First-principles data

## ottemannite Sn₂S₃ [Pnma, orthorhombic], (001) biaxial strain, ε = -1.5%
DFT (r2SCAN) results
theoretical E_gap: 0.79 eV
observed: unstrained Sn2S3 (Pnma): band gap = 1.14 eV (powder, optical measurement)

## rhombohedral SrAlGaB₂O₇ [R3, rhombohedral], (0001) biaxial strain, ε = +1.5%
hybrid DFT (HSE06) results
theoretical lowest direct bandgap: 6.062 eV
energy difference ΔE with respect to the unstrained lattice: 3.731 meV atom⁻¹
average in-plane normal stress (+ tensile, − compressive): 2.783 GPa

## monoclinic WGeSi [C2/m, monoclinic]
OFR2 results
theoretical E_gap: 0.00 eV

## monoclinic CaPb₂SnTe₄ [P2/m, monoclinic], +1.2% [001] uniaxial strain
hybrid DFT (HSE06) results
theoretical E_gap: 0.86 eV

## tetragonal LaScPtSi₂ [I4̄m2, tetragonal]
PET-MAD-S 1.6 (machine-learned potential) results
mean atomic volume: 19.9 Å^3/atom

## trigonal MgZn₇S₂O₆ [P3m1, trigonal]
DFT (r2SCAN) results
theoretical E_gap: 1.79 eV

## tetragonal CoAgNi₄Ga₂ [I4/mmm, tetragonal]
hybrid DFT (HSE06) results
N(E) within ~0.4 eV of E_F: 0.284 states/eV per atom
spin polarization around the Fermi energy: -24.81 %
maximum zone-centre vibrational frequency of the computational cell: 284.8 cm-1
largest local spin magnetic moment μ_spin: 2.020 μB
ΔE_mix vs. P4/mmm CoNi₂Ga and P4/mmm AgNi₂Ga: 30.79 meV atom⁻¹

## rhombohedral YScAsTe [R3m, rhombohedral]
OFR2 results
formation enthalpy: -1.52 eV atom⁻¹